Computed values

| compound | space group | system | method | atomic volume [Å³/atom] | observed |
|---|---|---|---|---|---|
| ordered In0.5Ga0.5As0.25P0.5Sb0.25 | P2, #3 | - | r2SCAN | 26 | - |
| RbCs2P | Fm-3m | - | r2SCAN | 40 | - |
| Ge1 Sr2 Zn3 | Pmm2, #25 | - | MS-B86bl | 26 | - |
| YSc3S4 | Pm-3m | - | PBEsol | 18 | - |
| Na2WO4 (sodium tungstate) | Fd-3m, #227 | - | PBEsol | 14 | volume 13.59 Å³/atom (298 K, diffraction) |
| Ca6 O8 Sn1 | Fm-3m, #225 | at 1.5 gigapascals | HSE06 | 14 | - |
| Ag1 Ni1 Zn2 | P4/mmm, #123 | - | HSE06 | 14 | - |
| Cl1 I2 Li3 | Imm2, #44 | -0.75% isotropic strain within the (001) plane | PET-OMat-S+D3(BJ) (machine-learned potential) | 27 | - |
| Pd1 Zr2 | C2/m, #12 | - | r2SCAN | 20 | Pd1 Zr2 (I4/mmm): volume 19.87 Å³/atom (diffraction) |
| Bi2 K1 Mg4 Sb1 | P4/mmm, #123 | ε_[001] = +0.8%, uniaxial | PET-OMAD-S (machine-learned potential) | 31 | - |
| ordered AlSi0.25Ge0.75P | Cm, #8 | - | PBEsol | 21 | - |
| Hf2 Pd1 Si2 | Immm, #71 | - | r2SCAN-L | 17 | - |
| chalcopyrite magnesium silicon arsenide | - | -3% isotropic strain within the (001) plane | r2SCAN | 23 | - |
| ordered Hf0.5Ti0.5S2 | P2/m, #10 | - | r2SCAN+D3(BJ) | 21 | - |
| full-Heusler MnFe2Ge | - | - | vdW-DF-cx | 11 | - |
| ordered MgS0.25Te0.75 | Amm2, #38 | - | B1WC | 30 | - |
| chalcopyrite zinc germanium phosphide | I-42d, #122 | - | LDA | 19 | volume 20.05 Å³/atom (diffraction) |
| Se5 Te1 | C2, #5 | - | LDA | 24 | - |
| CuAu-ordered Ga0.5Al0.5N | - | at 10 gigapascals | PET-MAD-S 1.6 (machine-learned potential) | 10 | - |
| Au2 S2 Si1 Te2 Zn1 | C2, #5 | - | PET-OMat-S (machine-learned potential) | 27 | - |
| ordered NaIn0.5Ga0.5Te2 | I-4, #82 | - | PET-OMAD-S (machine-learned potential) | 35 | - |
| YVO4 (yttrium orthovanadate) | Cmcm, #63 | - | r2SCAN+rVV10 | 15 | YVO4 (I41/amd): volume 13.28 Å³/atom (diffraction) |
| Ta2NiIrPt2Zn2 | C222 | - | r2SCAN | 15 | - |
| Cs1 K1 Na1 Sb1 | P-3m1, #164 | - | PBEsol | 40 | - |
| Cu1 P1 Si1 Ti1 | P4/nmm, #129 | - | PBEsol | 13 | - |
| Ga3 Ge3 S1 Sb3 Se2 | P31m, #157 | - | rVV10 | 28 | - |
| Li1 N1 O2 | Amm2, #38 | - | r2SCAN | 12 | - |
| KLiCdS2 | P3m1 | - | PBEsol | 23 | - |
| C1 Hf2 O1 | I4_1/amd, #141 | - | WC | 12 | - |
| As2 Ni2 Sr1 | I4/mmm, #139 | - | PET-OMat-S (machine-learned potential) | 18 | - |
| As3 Mg2 V1 | Cmc2_1, #36 | - | PET-OMAD-S (machine-learned potential) | 25 | - |
| ordered CaAuP0.5Sb0.5 | P3m1, #156 | at 2 gigapascals | PBEsol | 21 | - |